DFT results

formula; symmetry; case; method; calculated E_g [eV]; experiment
epsilon-molybdenum(VI) oxide; -; -; HSE; 3.19; MoO3 (orthorhombic alpha-MoO3, Pnma): band gap = 3.2 eV
PbCu3Te2Se2; Fmm2; -; HSE; 0.00; -
Fe5Ge2; Ibam; under biaxial strain of +2% in the (001) plane, other dimensions fixed; HSE; 0.00; -
zinc antimonate; C2/m; -; GLLB-SC; 2.80; ZnSb2O6 (P42/mnm): optical gap = 3.38 eV (the weak onset of a forbidden direct transition, at an unstated temperature, from a Tauc plot, on a single crystal)
Nb2Hf2S7Te; Pm; -; HSE06+D3(BJ); 0.00; -
Bi6Se4S2Te3; P-1; -; TM; 1.12; -
gold; -; ε_biax = +1.5% in the (111) plane; HSE; 0.00; unstrained Au (Fm-3m): band gap = 0 eV (a metal, no gap)
CaMgPH; R-3m; -; DFT-LDA; 1.01; -